Formula  Symmetry  Case  Method  Remark  Result
LaAu8Bi3  R3m  -  r²SCAN  -  density 14.81 g/cm^3; energy above the lowest-energy combination of other phases 51 meV/atom; atomization energy per atom 3.42 eV atom⁻¹; density of states at the Fermi energy 0.23 per eV per atom
CaHf3N4  R-3m  -  r²SCAN  -  density 10.72 g/cm^3; energy above the lowest-energy combination of other phases 12 meV/atom; atomization energy per atom 6.90 eV atom⁻¹; density of states at the Fermi energy 0.19 per eV per atom
K4BeP2  R-3m  temperature: 300  Boltzmann equation in PET-MAD, on a structure that the potential relaxed and DFT didn't  -  mean lattice thermal conductivity κ_L at 300 K (BTE, machine learning potential) 1.43 W/mK; maximum directional lattice thermal conductivity κ_lat at T = 300 K (BTE with MLIP force constants) 1.43 W/mK; lowest principal lattice thermal conductivity (LTC) at 300 K from a phonon BTE calculation with a machine learning potential (MLP) 1.42 W/mK; ratio of maximum to minimum directional lattice thermal conductivity at 300 K from the Boltzmann transport equation with a machine learning interatomic potential 1.00; average isotopically pure lattice thermal conductivity at 300 K (BTE, machine-learning potential) 1.43 W/mK; MLIP-BTE average phonon linewidth normalized by frequency at 300 K 4.41 %
MgIn2S4  Fd-3m  -  r²SCAN+rVV10  -  lattice contribution to the thermal conductivity at 300 K, maximized over direction (Boltzmann equation, r2SCAN functional) 7.03 W/mK
ferroelectric LiTaO3  R3c  -  an optimally tuned hybrid (PBE-based)  -  tuned short-range Fock exchange fraction α 25.7 %; position variance ⟨r²⟩ − ⟨r⟩² of the tuning Wannier function 1.07 Å²
rock-salt TiC  Fm-3m  -  G₀W₀@HSE06 with spin-orbit coupling  -  G₀W₀ margin of the topological class 0.06 eV
CuZn2GaTe4  I-42m  -  PBEsol, with the gap widened to HSE06's  -  optical dielectric constant ε_∞ with the gap opened to match HSE06 8.7; static dielectric constant ε_0 with a scissor correction to the HSE06 gap 11.1
Ag2CuSbSe4  I-4  pH: 7  a Pourbaix diagram (r²SCAN+rVV10, with tabulated energies of ions and oxides)  -  Pourbaix decomposition energy at pH 7 and 1.23 V 2.41 eV atom⁻¹; fraction of non-O, non-H atoms dissolved or released as gas at pH 7 and 1.23 V 88 %; volume ratio of oxygen-containing solid products to the parent phase at pH 7 and 1.23 V 0.1
AlGeO3  P-31m  -  a photodiode's simulation (drift-diffusion, with HSE06's gap and AMSET on r²SCAN's bands)  -  PD bandwidth 19.43 GHz; bandwidth-efficiency product (BEP) 19.42 GHz; saturation current density J_sat 2152.8 A/cm²; quantum efficiency at a wavelength of 213 nm 100 %
Ni2Co(PO4)2  P21  -  r²SCAN+U  without scattering by spins  a-axis lattice thermal conductivity κ_lat at 300 K (r2SCAN+U, phonon BTE) 5.13 W/mK; lattice thermal conductivity along the b axis at 300 K (BTE, r2SCAN+U) 7.79 W/mK; r²SCAN+U Boltzmann transport lattice thermal conductivity κ_lat along [001] at 300 K 5.04 W/mK; r2SCAN+U Boltzmann-transport lattice thermal conductivity κ_l along the highest-κ direction at 300 K 7.79 W/mK; orientation-averaged κ_ph at 300 K with all elements monoisotopic (Boltzmann transport, r2SCAN with a Hubbard U correction) 6.00 W/mK
Li2CdSnS4  Pmn21  -  r²SCAN+rVV10  -  ε(0) 7.4
Sc2Pt(112) surface  Pnma  -  r²SCAN  -  surface formation energy 1.44 J m⁻²
SrN2  I4/mmm  -  DFT-LDA  -  modulus of rigidity 41 GPa; Young's modulus 106 GPa
ilmenite CoMnO3  -  -  r²SCAN  -  density 5.68 g/cm^3; energy above the lowest-energy combination of other phases -2 meV/atom; atomization energy per atom 5.03 eV atom⁻¹
Ca3CdO4  Pmmn  temperature: 300  GGA-PBEsol  -  c-axis lattice thermal conductivity at 300 K (BTE, PBEsol) 7.83 W/mK
Mg2HgF6(103) surface  P42/mnm  -  r²SCAN  -  surface formation energy 0.63 J m⁻²
monoclinic InVO4  C2/m  -  r²SCAN, on the structure from HSE06, of the electrons alone, at long wavelengths  -  r2SCAN refractive index 1.951; r2SCAN birefringence 0.015
SnSiO3  R-3  -  r²SCAN's bands fitted to HSE06's (with spin-orbit coupling)  -  bandgap of the input band structure (HSE06 with SOC) 2.01 eV
NaNi(SO4)F  C2/c  (100) surface  r²SCAN+U  -  ionization potential 7.49 eV
Fe8Al  R-3  -  r²SCAN  -  maximum local magnetic moment 2.76 μB; μ_0M_s 2.21 T; unsigned degree of spin polarisation at E_F 33 %; energy of the lowest non-ferromagnetic order relative to the ferromagnetic state 250 meV per magnetic atom
ilmenite KSbO3  -  -  r²SCAN+rVV10  -  lattice contribution to the thermal conductivity at 300 K, maximized over direction (Boltzmann equation, r2SCAN functional) 8.55 W/mK
Mg2In6Sn  P-1  -  r²SCAN  -  B_0 44 GPa
Al2SiSe  I-42d  -  r²SCAN with the gap of HSE06, with independent particles  -  film extinction coefficient at 193 nm 2.51; film RI at 193 nm 1.55
HfGeTe3  Pnma  -  r²SCAN+rVV10  -  average volume per atom 31.6 Å3/atom
Zr4Fe2N  Fd-3m  -  r²SCAN  -  B_0 135 GPa
HfMoP  P4/nmm  -  r²SCAN  -  formation energy per atom -0.71 eV atom⁻¹
CaMg3Si4O12  C2  -  r²SCAN  -  computed direct gap E_g^dir 5.67 eV
Ca2LaFe2GaO8  Pm  -  HSE  -  computed direct gap E_g^dir 3.57 eV; computed band-gap energy (incl. SOC) 3.48 eV
Mg2AuInS4(201) surface  Cm  -  r²SCAN  perhaps lowered by a distortion  surface formation energy 0.44 J m⁻²
VW7  P4/mmm  -  Ziman's formula (on r²SCAN's electron-phonon coupling, with PBEsol's spin-orbit correction)  -  d ln ρ_e-ph/dT at T = 300 K (r2SCAN, SOC-corrected where applicable) 0.379 % per K
LaCO  C2/m  -  r²SCANh  -  computed direct gap E_g^dir 4.22 eV; density 5.36 g/cm^3; energy above the lowest-energy combination of other phases 24 meV/atom
Zr4RhAg  P4/mmm  -  r²SCAN  -  signed spin polarisation of the current (majority +, minority −) 0.00 %; ω_p,min over all directions 2.59 eV; ω_p (maximum over directions) 3.97 eV; resistivity–MFP product 16.8 10⁻¹⁶ Ω m²; minimum ρλ over the transport axes 13.5 10⁻¹⁶ Ω m²; ρλ along the worst axis 32.6 10⁻¹⁶ Ω m²